Task: estimate the MACE-MPA-0 (machine-learned potential) result for rhombohedral mercury titanate (R-3, rhombohedral).
Answer: heat of formation -2.03 eV/atom

Q: What does r²SCAN give for tetragonal rubidium bisulfide (I4/m, tetragonal) (on the lattice of CsHS)?
A: The total (electronic + ionic) dielectric constant is 11.4.

Experimentally, ScNbO4 (monoclinic wolframite-type, P2/c) has a band gap of 4.8 eV (powder, UV-vis diffuse reflectance).
Q: What does HSE06 give for ScNbO4 (Pnc2)?
A: The calculated E_g is 4.93 eV.

Task: estimate the PBEsol result for tetragonal Cs2KRbCa4Sb4 (I4mm, tetragonal).
Answer: K_0 19 GPa

Q: What does PET-OMat-S (machine-learned potential) give for trigonal HfPt2O6 (P-31m, trigonal)?
A: The K_0 is 202 GPa.

Task: estimate the r²SCAN result for tetragonal InGaB2N4 (I-42m, tetragonal).
Answer: CBM effective mass 0.28 m_0

Q: What does BEEF-vdW give for orthorhombic ZnBiI (Cmcm, orthorhombic) (+1.6% uniaxial strain along [001])?
A: The E_strain is 0.906 meV atom⁻¹ and the σ (uniaxial, tension positive) is 0.476 GPa.

Task: estimate the vdW-DF-cx result for hexagonal Mg6RhIn2 (P-62m, hexagonal).
Answer: DOS within ~0.2 eV of E_F 0.341 states/eV per atom